- hcp Mg (space group P63/mmc), neutral H interstitial, 36-atom cell: PBE+D3 density of states within about 0.4 eV of the Fermi level 0.317 states/eV per atom
- Cu2GaAlO4 (space group P-3m1), (11-20) surface, 4.4 Å film: DFT (PBE) ionization potential 4.71 eV
- PdNiSi₂ (010) surface (space group P2₁/m), d_slab = 5.1 Å: DFT-LDA (remark: doubtful) density of states within about 0.2 eV of the Fermi level 0.368 states/eV per atom
- Zr2Pt2GeSi (space group R3m): PET-OMat-S+D3(BJ) (machine-learned potential) elastic constant C44 58.12 GPa
- chalcopyrite cadmium tin arsenide (space group I-42d): HSE06+D3(BJ) calculated band gap 0.24 eV [experiment: band gap = 0.26 eV]
- cadmium stannate (010) surface (space group Pbam), d_slab = 14.9 Å: DFT (PBEsol) ionization potential 5.92 eV
- Ba₂ZrRuO₆ (space group C2/m): DFT-LDA net moment 0.12 μB per atom
- Au (space group Fm-3m): DFT (PBEsol) (remark: doubtful) Young's modulus (Hill average) 69.60 GPa, elastic constant C11 193.7 GPa, elastic constant C12 166.0 GPa [experiment: Young's modulus = 80 GPa, C11 = 186 GPa (fcc, single crystal, 298 K), C12 = 162 GPa (cubic, single crystal, 298 K, adiabatic)]
- 2H-silicon carbide (10-10) surface, 8.0 Å slab, dangling bonds saturated with H: PBE+D3 (remark: doubtful: it includes the strain energy of another functional's geometry) surface energy relative to the bulk and H2 molecules 0.102 J/m²
- ZnCdO2 (space group P4/mmm), (110) surface, 11.5 Å film: PBEsol+D4 density of states within about 0.2 eV of the Fermi level 0.041 states/eV per atom
- NbMnGe₄ (space group C2/m): DFT (PBE) lattice constant a 9.006 Å, lattice constant b 3.383 Å, lattice constant c 6.552 Å, density 7.822 g/cm³, mean distance to the nearest neighbour 2.670 Å, β of the conventional cell 111.2 °
- iron monoboride (001) surface (space group Cmcm), d_slab = 7.4 Å: r2SCAN meta-GGA (remark: doubtful) work function 4.87 eV [experiment: FeB (Pnma): work function = 3.6 eV]
- Zr3Si2, (100) film, about 11 Å thick: r2SCAN meta-GGA density of states within about 0.2 eV of the Fermi level 0.887 states/eV per atom
- Heusler LuCu₂In (110) surface, d_slab = 7.0 Å: PBE+D3(BJ) density of states within about 0.2 eV of the Fermi level 0.605 states/eV per atom
- demicheleite-(Br) (bismuth sulfobromide), substitutional Pb impurity at the Bi site, Pb doping level: 12.5%: revTPSS (remark: doubtful) net spin moment of the cell 0.002 μB, largest spin moment on one atom 0.000 μB
- nickel(II) telluride, film, in (10-10) orientation,, thickness ~14 Å, S replacing the outermost Te atoms: DFT-LDA work function 5.33 eV
- ordered Sn₀.₃₇₅Ge₀.₆₂₅ (space group P3m1), neutral vacancy on the Sn sublattice (site 1 of 3), 32-atom host supercell: optB86b-vdW (remark: doubtful) net spin moment of the cell 0.307 μB, largest spin moment on one atom 0.029 μB
- ordered W₀.₅Mo₀.₅O₃ (space group Pm), substitutional vanadium impurity at the W site, 1-in-4 replacement: r2SCAN meta-GGA (remark: doubtful) net spin moment of the cell 0.335 μB, largest spin moment on one atom 0.037 μB
- ordered Sb₂Te₀.₅S₂.₅, nanosheet: PBEsol+D3(BJ) (remark: doubtful: it includes the strain energy of another functional's geometry) energy of mixing from Sb2Te3 and Sb2S3 as such sheets 23.03 meV/atom
- ordered Sr₀.₅Ca₀.₅SnO₃ (space group Fm-3m): DFT (PBE) shear modulus (Hill average) 86.15 GPa, Young's modulus (Hill average) 215.7 GPa, highest zone-centre vibration of the computed cell 798.4 cm⁻¹, Poisson's ratio (Hill average) 0.252, longitudinal speed of sound in a polycrystal 6.810 km/s, transverse speed of sound in a polycrystal 3.923 km/s
- cuprite copper(I) oxide, neutral vacancy on the O sublattice, supercell of 24 atoms, under copper-rich conditions: rev-vdW-DF2 (remark: doubtful: it includes the strain energy of another functional's geometry) defect formation energy 1.16 eV
- TiAu₄ (001) surface (space group I4/m), d_slab = 5.9 Å: DFT (PBE) work function 4.40 eV
- calcite calcium carbonate, neutral vacancy on the Ca sublattice, 40-atom host supercell: DFT (PBEsol) net spin moment of the cell 2 μB, largest spin moment on one atom 0.089 μB
- ordered Mg₀.₂₅Cd₀.₅Zn₀.₂₅O (space group Pm), substitutional Y impurity at the Mg site, 1-in-4 replacement: r2SCAN meta-GGA lattice constant a 5.490 Å, lattice constant b 3.445 Å, lattice constant c 6.088 Å, mean distance from the doped site to its 4 nearest neighbours 2.150 Å, change in volume per atom 2.991 %